First-principles data

[LDA] AlB2-type CrB2 in P6/mmm: S-wave velocity of the polycrystalline material = 5.672 km s⁻¹, elastic-constant Debye temperature T_D = 974.5 K; vs experiment: Debye temperature 726 K
[HSE12s] Mo₅Ta₃ in Imm2, at 8 GPa: theoretical band gap E_g = 0.00 eV
[PBEsol] Fe₇LaO₁₂ in Im-3: ρ_calc = 6.535 g/cc, avg. NN distance r_NN = 1.912 angstrom, unit-cell parameter a = 7.159 angstrom, average distance from the Fe site to the atoms in its nearest-neighbour shell = 1.896 angstrom
[r2SCAN] GaCuSi₂O₆ in R3, under biaxial strain of +2% in the (0001) plane, other dimensions fixed: total energy per atom referenced to zero strain = 12.82 meV/atom, average in-plane stress (tensile positive) = 11.54 GPa
[HSE06] SnAg₂CaSe₄ in I-42m: CBM effective mass = 0.19 m0
[PET-OMat-S (machine-learned potential)] Al4B3Sb7 in Imm2: elastic-constant Debye temperature T_D = 317.1 K
[PET-OMat-S+D3(BJ) (machine-learned potential)] Ag2O3 in Fdd2, +3.38% shear strain between [010] and [001]: total energy per atom referenced to zero strain = 2.027 meV/atom, shear stress = 1.528 GPa
[mBEEF] MnC₁₈N₅H₁₆O₄ in P-1: magnetic moment = 0.09 μB per atom
[LDA] InGa2TeSe2 in P3m1, at 1.5 GPa (remark: doubtful: the gap is so narrow that the bands may be crossed or inverted): theoretical minimum direct band gap = 0.091 eV
[PET-MAD-S 1.6 (machine-learned potential)] SnNi₂La₂SiAs₂ in P4mm, biaxial ε_∥ = +0.5%, (001) plane: atomic volume = 21.4 A^3/atom
[HSE06] Sc2Pd3Au4 in C2/m: atomic volume = 16.9 A^3/atom
[optB86b-vdW] Co₅Y₂P₂ in P4/mmm: magnetic moment = 0.06 μB per atom
[LDA] GaAl6BN8 in P3m1 (remark: doubtful: it includes the strain energy of another functional's geometry): E_f = -1.50 eV atom⁻¹
[HSE06] Ta₆Te in C2/c: theoretical band gap E_g = 0.00 eV
[r2SCAN] B₄NPAs₂ in P-4m2: CBM effective mass = 0.32 m0
[r2SCAN] K2NiF4-type VSr₂O₄, biaxial ε_∥ = -1.5%, (100) plane: c-axis length = 12.55 angstrom, ρ_calc = 5.342 g/cc, avg. NN distance r_NN = 2.076 angstrom, shortest Sr–neighbor distance in the first coordination shell = 2.450 angstrom, maximum first-shell bond length around strontium = 2.686 angstrom, out-of-plane strain normal to (100) = 1.157 %; vs experiment: unstrained VSr2O4 (tetragonal, I4/mmm): a = 3.834, c = 12.57 Å (polycrystal, powder X-ray diffraction)
[HSE06] Co₃Sc₆AsP₂ in C2: theoretical band gap E_g = 0.00 eV
[MEAM (force field)] L12 Pd₃Ti, biaxial ε_∥ = -1.2%, (111) plane (remark: without LO-TO splitting): top zone-centre optical mode = 272 cm⁻¹
[HSE06+D3] Bi₃SbSeTe₅ in R3m, biaxial ε_∥ = +3%, (0001) plane: theoretical band gap E_g = 0.57 eV
[PBEsol] V₃CrC₂N₂ in P-6m2: average DOS within approximately ±0.2 eV of the Fermi level = 0.710 states/eV per atom, spin polarization near E_F = -7.74 %, largest on-site spin moment = 0.253 Bohr magnetons
[SCAN] SnW₅ in Cmmm: average DOS within approximately ±0.2 eV of the Fermi level = 0.716 states/eV per atom
[r2SCAN+rVV10] C₄H₈N₂S₂ in C2/c: theoretical minimum direct band gap = 4.056 eV
[PBEsol] double perovskite strontium copper tungstate: atomic volume = 12.3 A^3/atom; vs experiment: volume 12.40 Å³/atom (diffraction)
[PBEsol] Pt₆MnLi₅ in Immm, antiferromagnetic order between adjacent (110) planes: atomic volume = 13.4 A^3/atom
[HSE06+D3(BJ)] Hf2VS2Se4 in P-3m1, -0.8% uniaxial strain along [0001] (remark: doubtful): theoretical band gap E_g = 0.27 eV
[LDA] Ge3Bi2Se6 in R3m, at 2 GPa: average DOS within approximately ±0.4 eV of the Fermi level = 0.210 states/eV per atom
[PBEsol] C₄H₆O₂Se₂ in P-1, cell parameters taken from C₄H₆O₂S₂: theoretical band gap E_g = 1.69 eV
[PET-MAD-S 1.6 (machine-learned potential)] Ta5Ga3 in I4/mcm, +1.6% biaxial strain in the (110) plane, other dimensions held: total energy per atom referenced to zero strain = 10.18 meV/atom, average in-plane stress (tensile positive) = 6.001 GPa
[DD-RSH-CAM] OsO2F4 in P61, +1.5% biaxial strain in the (0001) plane, other dimensions held: theoretical band gap E_g = 6.18 eV
[PBEsol] ZnLiRbS₂ in I-4m2: unit-cell parameter a = 3.951 angstrom, c-axis length = 13.42 angstrom, ρ_calc = 3.518 g/cc, avg. NN distance r_NN = 2.595 angstrom
[optB88-vdW] ZnKP in P-6m2: Hill shear modulus = 31.20 GPa, VRH Young's modulus = 76.80 GPa, elastic tensor component C11 = 126.2 GPa, elastic tensor component C12 = 40.72 GPa, elastic tensor component C13 = 14.89 GPa
[r2SCAN+D3(BJ)] Sn₃CdMg₂O₆ in Cm: theoretical band gap E_g = 1.95 eV